formula; symmetry; case; experimental value; method; remark; result
monoclinic Ni3Ag2In; No. 5; -; -; hybrid DFT (HSE06); -; density of states N(E) averaged over approximately EF ± 0.2 eV 0.397 states/eV per atom
MnGa4; Im-3m; +3% shear strain between [110] and [001]; unstrained MnGa4 (cubic PtHg4 type, Im-3m): ordered moment = 0.8 μB (for Mn, 1.5 K, neutron powder diffraction); DFT-PBEsol; not the ground state; "density of states N(E) averaged over approximately EF ± 0.2 eV 0.443 states/eV per atom; spin polarisation in the vicinity of the Fermi level 45.24 %; maximum atom-resolved spin moment 0.582 Bohr magnetons; strain-induced change in total energy 3.581 meV/atom; shear stress τ 2.258 GPa"